First-principles data

We ran PET-OMat-S (machine-learned potential) on Ag2MgZnH6 (Fm-3m) (remark: without LO-TO splitting) and found that its top zone-centre optical mode is 1582 cm⁻¹.
When 1T-TiSe2 (P-3m1) (-1.6% biaxial strain in the (0001) plane) is calculated with rev-vdW-DF2, the relative change in the (0001) interplanar spacing is 1.125 %.
We ran LDA on Co₂BeGa (Fm3̄m, #225) (in the Co₂MnGa lattice) (remark: doubtful) and found that its density of states within about 0.2 eV of the Fermi energy is 0.595 states/eV per atom.
When rock-salt AlN is calculated with PBEsol, the calculated density is 4.114 g/cm3, the average nearest-neighbor distance ⟨dNN⟩ is 2.022 Å, the length of lattice vector a is 4.045 Å and the smallest separation between any aluminum atom and another atom is 2.022 Å. Experiment gives it a = 4.045 Å (rock-salt (B1), X-ray powder diffraction). Experiment gives AlN (point group 6mm, P63mc) a density of 3.26 g/cm³.
We ran PBE on YTaO4 (P-4m2) (remark: doubtful: it includes the strain energy of another functional's geometry) and found that its E_f is -3.04 eV atom⁻¹. Experimentally, YTaO4 (M' monoclinic, P2/c) has a formation enthalpy of -2067 kJ/mol (powder, 298 K, oxide melt solution calorimetry with literature oxide enthalpies).
We ran MS2 on NiCO3 (R-3c) and found that its calculated E_gap is 3.10 eV.
When CdInGaSe₄ (I4̄, #82) (ε_biax = -3% in the (110) plane) is calculated with r²SCAN, the cell parameter along the c axis is 11.07 Å, the calculated density is 5.521 g/cm3, the average nearest-neighbor distance ⟨dNN⟩ is 2.467 Å, the shortest Se–neighbor distance in the first coordination shell is 2.401 Å, the maximum first-shell Se–neighbour separation r_max is 2.663 Å and the relative change in the (110) interplanar spacing is 1.957 %.
When In5P4Sb (I-4m2) (+2% uniaxial strain along [100]) is calculated with GFN1-xTB (tight binding), the volume is 28.1 A^3/atom.
We ran PET-OMAD-S (machine-learned potential) on an ultrathin sheet of SnS₂ and found that its average in-plane Young's modulus of the sheet is 63.41 N/m.
When CsPbI₂Br perovskite (P4/mmm, #123) is calculated with GW (G₀W₀@LDA), the calculated E_gap is 2.27 eV.
We ran SevenNet-0 (machine-learned potential) on TiMoCN (Cm, #8) (remark: without LO-TO splitting) and found that its top zone-centre optical mode is 624 cm⁻¹.
We ran PBE+D3 on AlBNAs (P6̄m2, #187) (under 3 GPa) and found that its volume is 14.3 A^3/atom.
When InNbC₂ (P6₃mc, #186) is calculated with PBEsol, the calculated E_gap is 0.42 eV.
We ran PBE on MgAgAs-type ErNiSb and found that its average vF is 0.338 10⁵ m/s and its largest atomic spin magnetic moment is 2.595 μB.
When GaBS₂ (P6̄m2, #187) (ε_biax = +2.4% in the (0001) plane) is calculated with HSE06@PBE, the calculated E_gap is 2.28 eV.
We ran PBEsol on Mo₄AlSe₈ (F4̄3m, #216) and found that its calculated density is 6.679 g/cm3, its average nearest-neighbor distance ⟨dNN⟩ is 2.434 Å, its length of lattice vector a is 10.12 Å and its mean distance d_avg of the 4 nearest atoms from the Al site is 2.400 Å.